DFT (r2SCAN) predicts that tetragonal La2AgInSb4 (lanthanum silver indium antimonide) (P-4m2, no. 115) has a formation energy of -0.76 eV/atom.
DFT (PBEsol) gives cubic Cs4ZnCl6 (cesium zinc chloride) (Im-3m, no. 229) (at 1.5 gigapascals) an atomic volume of 36.3 Å3/atom.
DFT (PBEsol) predicts that rutile O2Ti (ε_[110] = +1.5%, uniaxial) has a lattice parameter a of 4.633 Å, a lattice constant c of 2.928 Å, a density ρ of 4.222 g/cc, a mean NN distance of 1.944 Å, a shortest Ti–neighbor distance in the first coordination shell of 1.938 Å and a largest Ti–ligand distance in the first coordination shell of 2.010 Å. Experiment gives unstrained O2Ti (rutile, P42/mnm) a = 4.58, c = 2.95 Å and a density of 4.25 g/cm³ (synthetic).
DFT (PBE) predicts that RhCoAs (Pnma) (+3.6% uniaxial strain along [010]) has an atomic volume of 13.3 Å3/atom. In the lab, unstrained RhCoAs (Pnma) shows a volume of 12.99 Å³/atom (diffraction).
DFT (r2SCAN) gives trigonal IrCoNiSi6 (iridium cobalt nickel silicide) (P3m1, no. 156) an electronic DOS in a window of about ±0.2 eV centered on the Fermi energy of 0.211 states/eV per atom.
DFT (PBE) predicts that LaLuO3 (P3m1) has an atomic volume of 14.9 Å3/atom.
PET-OMat-S (machine-learned potential) gives monoclinic Bi3I3Sb4 (C2/m, no. 12) a formation energy of -0.01 eV/atom.
EAM (force field) gives Cu3Au-type Ag3Au an atomic volume of 16.8 Å3/atom.
DFT (PBE) gives 2H-CuO2Y (at 9 gigapascals) a calculated band gap of 2.80 eV. In the lab, CuO2Y (phase not stated) at ambient pressure shows an optical gap of 3.5 eV.
vdW-DF-cx gives tetragonal GeSi3 (P-4m2, no. 115) an atomic volume of 21.3 Å3/atom.
r²SCAN+D3(BJ) predicts that CuSnO2 (P4mm) (remark: doubtful: it relaxed to a cell whose proportions differ from the given one's by over 8%) has an atomic volume of 16.1 Å3/atom.
DFT (PBE) predicts that Al (Fm-3m) has an atomic volume of 16.5 Å3/atom. Measurements on it find a volume of 16.60 Å³/atom (diffraction).